Computed values

At the r²SCAN level, La2Co2Rh3B4 in Fmmm shows a bulk modulus B0 of 184 GPa.

According to r²SCAN, Mg2Si2AsP3 in C2 has a bulk modulus B0 of 75 GPa.

At the r²SCAN+U level, FeLiOF2 in C2/c, monoclinic shows a bulk modulus B0 of 83 GPa.

At the r²SCAN level, PbInNi6 in P4/mmm, tetragonal shows a bulk modulus B0 of 166 GPa.

According to r²SCAN, Zn2PN3 in Cmc21 has a bulk modulus B0 of 195 GPa.

According to r²SCAN, C14 Be2W in P6_3/mmc, hexagonal has a bulk modulus B0 of 228 GPa.

At the r²SCAN level, YSr2SbO6 in P2_1/c, monoclinic shows a bulk modulus B0 of 145 GPa.

At the r²SCAN level, TiSc3O6 in Ia-3, cubic shows a bulk modulus B0 of 187 GPa.

According to r²SCAN, V2Ti2C3 in R-3m, rhombohedral has a bulk modulus B0 of 241 GPa.

According to r²SCAN, HfFeAl in Cmcm has a bulk modulus B0 of 130 GPa.

At the r²SCAN level, Ga2Mg2SrN4 in Cm, monoclinic shows a bulk modulus B0 of 129 GPa.

According to r²SCAN, Na3InF6 in P21/c has a bulk modulus B0 of 46 GPa.

According to r²SCAN+rVV10, HfAsTe in Immm, orthorhombic has a bulk modulus B0 of 93 GPa.

According to r²SCAN+rVV10, Ba5As2O2 in Ima2, orthorhombic has a bulk modulus B0 of 43 GPa.

According to r²SCAN, Be2MgN2 in P-3m1, trigonal has a bulk modulus B0 of 198 GPa.

At the r²SCAN level, RhYGe2 in Immm, orthorhombic shows a bulk modulus B0 of 122 GPa.

According to r²SCAN+U, tetragonal MoBaO4 has a bulk modulus B0 of 63 GPa. When MoBaO4 (I41/a) is measured, the bulk modulus is 56 GPa (scheelite, high-pressure synchrotron powder X-ray diffraction).

At the r²SCAN level, Ba4OF6 in P-42m, tetragonal shows a bulk modulus B0 of 53 GPa.

According to r²SCAN, TiTaSb in I4/mmm has a bulk modulus B0 of 120 GPa.

According to r²SCAN, Ba2SeO5 in Fmm2 has a bulk modulus B0 of 40 GPa.

At the r²SCAN+rVV10 level, monoclinic K2TeBr6 in P21/c shows a bulk modulus B0 of 15 GPa.

At the r²SCAN level, InAl(BO3)2 in R-3 shows a bulk modulus B0 of 199 GPa.

At the r²SCAN+U level, Ni4Bi3LaO12 in P1, triclinic shows a bulk modulus B0 of 136 GPa.

According to r²SCAN+rVV10, Cd3In2Se6 in R3 has a bulk modulus B0 of 34 GPa.